Simulation summary

Sn6CGe5 (space group #1), substitutional In on the Sn site (In_Sn) (site 6 of 6), 1 in 12 by GGA-PBEsol => lattice constant a 4.144 Å, lattice constant b 7.338 Å, lattice constant c 11.11 Å, mean distance from the doped site to its 2 nearest neighbours 2.418 Å, change in volume per atom -0.716 %
SnPbSeTe (space group #25), substitutional I on the Te site (I_Te) (next to 4 Pb and 2 Sn), 1 in 8 by r²SCAN => lattice constant a 4.422 Å, lattice constant b 6.333 Å, lattice constant c 9.075 Å, mean distance from the doped site to its 6 nearest neighbours 3.357 Å, change in volume per atom 1.174 %
Sn3Ca9O2 (space group #164), substitutional Cd on the Ca site (Cd_Ca) (14-fold site), 1 in 18 by r²SCAN => lattice constant a 6.900 Å, lattice constant c 8.444 Å, mean distance from the doped site to its 2 nearest neighbours 2.675 Å, change in volume per atom 0.011 %
Cd8S2Se5Te (space group #8) by r²SCAN => lattice constant a 29.22 Å, lattice constant b 4.331 Å, lattice constant c 7.508 Å
BaSb2Al2O7 (space group #155), substitutional Ga on the Al site (Ga_Al), 1 in 8 by r²SCAN => lattice constant a 5.466 Å, lattice constant c 24.08 Å, mean distance from the doped site to its 4 nearest neighbours 1.838 Å, change in volume per atom 0.644 %
Al2GaSc2N5 (space group #160), substitutional Ge on the Al site (Ge_Al) (site 2 of 2), 1 in 8 by r²SCAN => lattice constant a 3.024 Å, lattice constant c 36.92 Å, mean distance from the doped site to its 6 nearest neighbours 2.066 Å, change in volume per atom 0.147 %
Hg3Zn2SeTe4 (space group Imm2) by r²SCAN => lattice constant a 4.440 Å, lattice constant b 4.459 Å, lattice constant c 31.62 Å
rhombohedral barium bismuthate (space group #148), substitutional Se on the O site (Se_O), 1 in 18 by r²SCAN => lattice constant a 6.282 Å, lattice constant c 15.42 Å, mean distance from the doped site to its 2 nearest neighbours 2.723 Å, change in volume per atom 5.003 %
CuMoO4-III (space group P-1), V substituting for Cu, 1 in 4 by GGA-PBEsol (remark: not the ground state) => lattice constant a 4.592 Å, lattice constant b 4.879 Å, lattice constant c 5.695 Å, mean distance from the doped site to its 4 nearest neighbours 1.858 Å, change in volume per atom -3.238 %
Y2C (diyttrium carbide) (space group #227) by r²SCAN => lattice constant a 10.35 Å, density 4.554 g/cm³, mean distance to the nearest neighbour 2.497 Å, shortest distance between two atoms 2.497 Å
CuSrAs (space group #109) by r²SCAN => lattice constant a 4.277 Å, lattice constant c 14.64 Å
Sn2Ru (space group #140) by GGA-PBEsol => lattice constant a 6.356 Å, lattice constant c 5.712 Å; vs lab value: a = 6.389, c = 5.693 Å (diffraction)